DFT results

C13H14ClNO2S2 in P2_1 by r²SCAN+rVV10 shifted to the HSE06 gap -> onset of direct absorption at 1 per μm 3.68 eV, theoretical onset above band gap 0.09 eV, onset of direct absorption at 10 per μm 4.03 eV, direct absorption at 589 nm 0.00 per μm, efficiency of an ideal solar cell 0.5 μm thick by direct absorption 0.7 %
Fe3CuN in Pm-3m by DFT-r2SCAN -> net magnetic moment 1.60 μB per atom
HfMn4Ga in F-43m by DFT-r2SCAN -> mean spins with what they induce (Mn) 2.53 μB
Ca3MgGa3 in Cmcm by DFT-r2SCAN -> electrons per atom (filled shells, Ga 4s) 1.5, band centre from the Fermi level (filled shells, Ga 4s) -6.00 eV, electrons per atom (filled shells, Ga 4p) 3.1, band centre from the Fermi level (filled shells, Ga 4p) -1.70 eV
Cu3OF5 in P-1 by DFT-HSE06 -> theoretical band gap 1.24 eV
SrEuAsBr in R3m by r²SCAN+U -> mean spins with what they induce (Eu) 6.98 μB
RbCe(SO4)2·H2O in P2_1/c by DFT-HSE06 -> theoretical least direct gap 4.80 eV
K6H2ICl3 in C2/m by r²SCAN+rVV10 -> electron density of states mass 0.90 m_e, effective density of conduction states at 300 K 2.1e+19 per cm³, distance to the next conduction band 0.49 eV, hole mass 10 m_e, hole density of states mass 16 m_e, effective density of valence states at 300 K 1.6e+21 per cm³
C20H17ClN2O4 in P1 by r²SCAN+rVV10 -> elastic constant (C11) 17.0 GPa, elastic constant (C12) 11.8 GPa, elastic constant (C13) 12.3 GPa, elastic constant (C22) 28.6 GPa, elastic constant (C23) 15.2 GPa, elastic constant (C33) 21.4 GPa
Ti4NbCo5 in P4/mmm by DFT-r2SCAN -> mean Bader basin volume (Ti) 9.9 Å³, mean Bader basin volume (Nb) 14.7 Å³, mean Bader basin volume (Co) 16.4 Å³
Cs2CO3 in P2_1/c by DFT-r2SCAN -> volume 21.2 Å³ per atom [measured: volume 21.21 Å³/atom (diffraction)]
Y3Pt2Ga7 in Cmmm by DFT-r2SCAN -> permittivity at 633 nm (ε1) -6.5, permittivity at 633 nm (ε2) 21